Calculated properties

With HSE06 + SOC, we obtain for free carriers (electrons) in triclinic Rb4H4Te2O10·10H2O in P-1, #2 a maximum S²σ/τ at room temperature of 3.5 ×10¹⁰ W/(m K² s), a maximum S²σ/τ at 600 K of 8.4 ×10¹⁰ W/(m K² s) and a maximum S²σ/τ at 900 K of 12 ×10¹⁰ W/(m K² s).
Calculations on tetragonal CsAuI3 perovskite in I4/mmm with r²SCAN + SOC (remark: The undoped crystal's own electrons and holes change the coefficient by 10 μV/K or more up to 10¹⁹ per cm³ at 600 K and up to 10¹⁹ at 900 K, and the second set's often at heavier doping and lower temperature too. Those values, of which some even have their sign reversed, hang on the gap, and on giving electrons and holes the same relaxation time. r2SCAN usually makes a gap too narrow. HSE06 gives these bands a gap of 0.73 eV) yield an intrinsic carrier concentration at room temperature of 2.3e+15 cm^-3, an intrinsic carrier concentration at 600 K of 8.2e+17 cm^-3 and an intrinsic carrier concentration at 900 K of 7.9e+18 cm^-3.
Calculations on electrons in SrGe3S4 in Pm with HSE06 + SOC yield a thermopower at 600 K for a doping level of 1e+18 cm⁻³ of -490 μV K⁻¹, a thermopower at 600 K for a doping level of 1e+19 cm⁻³ of -292 μV K⁻¹ and a thermopower at 600 K for a doping level of 1e+20 cm⁻³ of -104 μV K⁻¹.
Calculations on monoclinic Zn3SeS2 in Cc, #9 with r2SCAN yield an ωLO,max of 337 cm⁻¹.
With r²SCAN+rVV10, we obtain for trigonal Ga2SeS in P-3m1, #164 (temperature: 600 K) a cubic-to-harmonic force ratio in percent at classical thermal displacements of 24, a four-phonon percentage of the total scattering rate of heat-carrying phonons of 16 and a tunnelling contribution as a percentage of thermal conductivity of 1.
Calculations on hexagonal CaCdGe in P-62m, #189 with r²SCAN + SOC (remark: The undoped crystal's own electrons and holes change the coefficient by 10 μV/K or more up to 10²⁰ per cm³ at 300 K, up to 10²⁰ at 600 K and up to 10²⁰ at 900 K, and the second set's often at heavier doping and lower temperature too. Those values, of which some even have their sign reversed, hang on the overlap, and on giving electrons and holes the same relaxation time. r2SCAN can close a real gap. HSE06 gives these bands no gap) yield an intrinsic carrier concentration at room temperature of 6.4e+19 cm^-3, an intrinsic carrier concentration at 600 K of 9.7e+19 cm^-3 and an intrinsic carrier concentration at 900 K of 1.5e+20 cm^-3.
Calculations on SrCaMnGaO5 in C2 (at 600 K) with r²SCAN+U yield a median phonon mean free path for heat conduction of 14 nm, a median vg of heat-carrying phonons of 3.4 km/s and a median relaxation time τ of the heat carriers of 3.6 ps.
With r2SCAN, we obtain for KBiW2O8 in C2/c (at 600 K) a lattice thermal conductivity (κl) along [100] of 1.2 W m⁻¹ K⁻¹, a κL along b of 0.85 W m⁻¹ K⁻¹ and a c-axis lattice thermal conductivity of 1.4 W m⁻¹ K⁻¹.
Calculations on Ba2LuRuO6 in Fm-3m with r2SCAN yield a minimum Ru–O interatomic distance of 1.96 Å, a minimum Lu–O interatomic distance of 2.18 Å and a minimum Ba–O interatomic distance of 2.93 Å.
Calculations on rhombohedral Sr3ZnPtO6 in R-3c, #167 with r2SCAN yield an ω_max of 647 cm⁻¹, an ωLO,max at Γ of 647 cm⁻¹, a centroid of the phonon DOS of 285 cm⁻¹, a first-moment Debye temperature of 547 K, a widest phononic band gap of 68 cm⁻¹ and an energy of zero-point lattice vibrations of 53.1 meV per atom. Experiment gives Sr3ZnPtO6 (R-3c) a Debye temperature of 396 K (powder, calorimetric, low-temperature heat capacity fit).
Calculations on orthorhombic KCuHfS3 in Cmcm, #63 (temperature: 300 K) with r2SCAN yield a median speed of heat-carrying phonons along the highest-κ direction of 1.9 km/s and a κ-weighted median phonon lifetime for transport along the most conductive direction of 7.2 ps.
Calculations on tetragonal CaCu2SiS4 in I-42m, #121 with r2SCAN yield a max. longitudinal piezo coefficient e of 0.71 C/m2, a piezoelectric coefficient d33 maximized over crystal orientation of 25.5 pC/N, a highest shear-mode piezoelectric charge coefficient of 111 pC/N, an absolute value of the hydrostatic piezoelectric charge coefficient of 0.0 pC/N, a largest longitudinal open-circuit electric field per unit uniaxial stress of 207 mV m/N and a square of the maximum thickness-mode electromechanical coupling factor of 5.4 %.
Calculations on free carriers (electrons) in tetragonal Sr5Te4Se in I4/mmm, #139 with HSE06 + SOC yield a thermopower at room temperature for a doping level of 1e+18 cm⁻³ of -474 μV K⁻¹, a thermopower at room temperature for a doping level of 1e+19 cm⁻³ of -281 μV K⁻¹, a thermopower at room temperature for a doping level of 1e+20 cm⁻³ of -109 μV K⁻¹ and a thermopower at room temperature for a doping level of 1e+21 cm⁻³ of -29 μV K⁻¹.
Calculations on free carriers (electrons) in cubic In3GaO6 in Ia-3, #206 with HSE06 + SOC yield a thermopower at 900 K for a doping level of 1e+18 cm⁻³ of -448 μV K⁻¹, a thermopower at 900 K for a doping level of 1e+19 cm⁻³ of -255 μV K⁻¹ and a thermopower at 900 K for a doping level of 1e+20 cm⁻³ of -95 μV K⁻¹.
With r²SCAN+U, we obtain for Sr2MnPdO6 in R-3 a Sr-projected ⟨ωph⟩ of 144 cm⁻¹, a Mn-projected ⟨ωph⟩ of 278 cm⁻¹, a Pd-projected ⟨ωph⟩ of 241 cm⁻¹ and an O-projected ⟨ωph⟩ of 372 cm⁻¹.
Calculations on orthorhombic AgCrZrS4 in Imma, #74 with r²SCAN and PBEsol+U yield a frequency ω of the strongest infrared-active mode of 160 cm⁻¹, an integrated IR intensity (strongest peak) of 744 km/mol, a sum of IR intensities of 3735 km/mol and an ωLO,max of 369 cm⁻¹.